First-principles data

crystal; space group; system; functional; remark; result; expt.
TlRuSr2O6; Fm-3m, No. 225; -; LDA (VWN); not the ground state; max. atomic spin moment ms 1.675 Bohr magnetons; -
RuVGe; P-6m2, No. 187; -; SCAN; -; cell volume per atom 14 Å3/atom; -
CdZn3S4; P-43m, No. 215; -; r²SCAN+D4; -; "mean electronic dielectric constant ε∞ 5.467; directionally averaged long-wavelength refractive index 2.338; birefringence n∥ − n⊥ relative to the optic axis 0.000"; -
Au3Rh; Pm-3m, No. 221; -; SCAN+rVV10; -; "mean density of states in a window of roughly ±0.4 eV centred on EF 0.932 states/eV per atom; enthalpy of mixing ΔH_mix with respect to pure Fm-3m gold and Fm-3m rhodium 145.0 meV atom⁻¹"; -
HgPb3S4; P4/mmm, No. 123; -; PET-OMat-S (machine-learned potential); -; bulk modulus B0 54 GPa; -
zinc tantalate (ZnTa2O6); C2, No. 5; -; hybrid DFT (HSE06); -; cell volume per atom 13 Å3/atom; ZnTa2O6 (Pbcn): volume 11.32 Å³/atom (diffraction)
AlGaP2; I-42d, No. 122; (001) plane strained biaxially by -1.5%; DFT (r2SCAN); -; cell volume per atom 20 Å3/atom; -
Bi3In2SbTe2; P1, No. 1; -; DFT (PBEsol); -; "mean density of states in a window of roughly ±0.4 eV centred on EF 0.343 states/eV per atom; excess enthalpy over a mechanical mixture of P-1 InSb2Te and P-1 InBi2Te -3.096 meV atom⁻¹"; -
In2GaLaO6; R-3, No. 148; -; SevenNet-l3i5 (machine-learned potential); without LO-TO splitting; highest Γ-point phonon frequency 563 cm-1; -
lanthanum scandium oxide (LaScO3); P-6m2, No. 187; -; DFT (r2SCAN); -; cell volume per atom 19 Å3/atom; LaScO3 (Pnma): volume 13.31 Å³/atom (diffraction)
Mg3BeO4; P63mc; -; DFT (r2SCAN); -; effective mass of electrons 0.42 m_0; -
yttrium monoantimonide (YSb); P6_3/mmc, No. 194; -; hybrid DFT (HSE06); -; computed bandgap 0.0 eV; -
SnSrBa; P4/nmm, No. 129; -; DFT (PBEsol); -; "elastic tensor component C44 10.89 GPa; isotropic Poisson ratio (VRH) 0.267; speed of sound (longitudinal, polycrystalline) 2.999 km/s; transverse sound velocity vt of the polycrystalline aggregate 1.690 km/s; Debye characteristic temperature from elastic data 162.8 K"; -
MoHfS3Te; P3m1, No. 156; -; optPBE-vdW; -; cell volume per atom 23 Å3/atom; -
ReTi2V9; Cmmm, No. 65; (010) plane strained biaxially by +3%, remaining dimensions unchanged; hybrid DFT (HSE06); -; computed bandgap 0.0 eV; -
Zr4Sn3HfN2; Fmmm, No. 69; -; DFT (PBEsol); -; bulk modulus B0 116 GPa; -
Pb2SSeTe2; C2; -; DFT (PBEsol); -; cell volume per atom 32 Å3/atom; -
SrMoF6; C2/m; +1.5% biaxial strain in the (100) plane, other dimensions held; HSE03; -; max. atomic spin moment ms 1.258 Bohr magnetons; -
Ti2In; P63/mmc; -; hybrid DFT (HSE06); -; formation energy from the elements -0.2 eV/atom; -
BiInS3; Cmc2_1, No. 36; -; optB88-vdW; -; effective mass of electrons 0.35 m_0; -
Ga2InTe2Se; Cm, No. 8; (001) plane strained biaxially by +3%, remaining dimensions unchanged; DFT (LDA); -; computed Eg^dir 0.821 eV; -
Ba2Fe2Rh2SbAs3; C2; -; DFT (r2SCAN); -; "unit-cell parameter a 5.753 Å; lattice parameter b 13.03 Å; length of lattice vector c 5.756 Å; ρ 7.224 g/cc; mean distance to the closest neighbouring atom 2.599 Å; angle β between the conventional lattice vectors a and c 90.43 degrees"; -
Hf2Pd3Ag; P4mm; -; BEEF-vdW; -; "elastic tensor component C33 221.3 GPa; elastic tensor component C44 62.75 GPa; isotropic Poisson ratio (VRH) 0.323; speed of sound (longitudinal, polycrystalline) 4.199 km/s; transverse sound velocity vt of the polycrystalline aggregate 2.147 km/s; Debye characteristic temperature from elastic data 274.2 K"; -
RhIrNiW; I-4m2, No. 119; -; DFT (PBEsol); -; "elastic tensor component C13 259.4 GPa; elastic tensor component C33 481.2 GPa; elastic tensor component C44 181.3 GPa; isotropic Poisson ratio (VRH) 0.300; speed of sound (longitudinal, polycrystalline) 5.593 km/s; transverse sound velocity vt of the polycrystalline aggregate 2.991 km/s"; -
HfZr2Co3Zn3In3; Imm2; +1.5% biaxial strain in the (001) plane; DFT (r2SCAN); without LO-TO splitting; highest Γ-point phonon frequency 233 cm-1; -
AuLa2LiO2Se2; P-4m2, No. 115; (001) plane strained biaxially by +0.8%; DFT (PBEsol); -; computed bandgap 1.2 eV; -
NbBiSr2O6; R-3, No. 148; -; DFT (PBEsol); -; cell volume per atom 15 Å3/atom; -
AuLi3Cl4; R3m, No. 160; -; r²SCAN+SOC; -; effective mass of electrons 0.72 m_0; -
AlVB; Cmcm, No. 63; -; hybrid DFT (HSE06); -; mean density of states in a window of roughly ±0.2 eV centred on EF 0.392 states/eV per atom; -
Zr2SiGeO8; I-4m2, No. 119; (110) plane strained biaxially by -1%; DFT (PBEsol); -; "total energy per atom referenced to zero strain 2.185 meV atom⁻¹; average in-plane stress (tensile positive) -3.107 GPa"; -
ScK2Cl5; P4/mmm, No. 123; -; WC; doubtful; hole conductivity effective mass (directional harmonic mean) 1.429 m_0; -
AlSc2Si2; Immm, No. 71; -; HSEsol; -; cell volume per atom 17 Å3/atom; -